Simulation summary

1. monoclinic NaBaCr2F9 (sodium barium chromium fluoride) (P21/c, #14), (021) face: r2SCAN+U specific surface energy 0.64 J/m2
2. LaYCu2Te5 (P2/m), no spin: r2SCAN+rVV10 E_form -0.91 eV atom⁻¹
3. Y2Mn2Te5 (P-3): r2SCAN+rVV10 net magnetic moment μ 0.00 μB/atom
4. IrAsS3 (P63mc): r2SCAN+rVV10 V/N 18.3 Å³ per atom
5. trigonal PtTiO4 (platinum titanium oxide) (P-31m, #162), without spin polarization: r2SCAN+U density ρ 8.09 g/cm^3
6. UPt3 (Pm-3m): r2SCAN E_form -0.87 eV atom⁻¹
7. orthorhombic Ni2Pd6B (nickel palladium boride) (Pmmm, #47): PBEsol (remark: the magnetic order is undecided) net magnetic moment μ 0.24 μB/atom
8. triclinic YScO2(O2) (P-1, #2): r2SCAN E_form -3.17 eV atom⁻¹
9. hexagonal lanthanum heptatantalate (P-6c2, #188): r2SCAN B0 201 GPa
10. monoclinic Li2Mg6FeGaO8(CO3)2 (Pc, #7): r2SCAN+U density ρ 3.09 g/cm^3
11. orthorhombic nickel tellurite (Pnma, #62): r2SCAN+U V/N 11.7 Å³ per atom
12. hexagonal Sr4CaSi2 (strontium calcium silicide) (P63/mmc, #194): r2SCAN density ρ 2.72 g/cm^3, energy relative to competing phases 137 meV per atom, cohesive energy 2.95 eV atom⁻¹, total DOS at the Fermi energy 0.59 per eV per atom
13. AgCuAl2O4 (P-6m2): r2SCAN net magnetic moment μ 0.00 μB/atom
14. monoclinic Hg2MnF6 (mercury manganese fluoride) (P21/c, #14): r2SCAN+U+rVV10 density ρ 7.80 g/cm^3, energy relative to competing phases 22 meV per atom
15. orthorhombic NiFeHfO5 (nickel iron hafnium oxide) (Pbca, #61): r2SCAN+U V/N 11.0 Å³ per atom
16. tetragonal Pt-Hg compound PtHg3 (P4/nmm, #129): a Pourbaix diagram (r2SCAN, with tabulated energies of ions and oxides) dissolved plus gaseous atom fraction on an O- and H-free basis (pH = 1, E = 0.8 V) 0.00 %, volume ratio of oxygen-containing solid products to the parent phase at pH 1 and 0.8 V 0.0, energy above the Pourbaix hull at pH = 1 and E = 0.8 V 0.06 eV atom⁻¹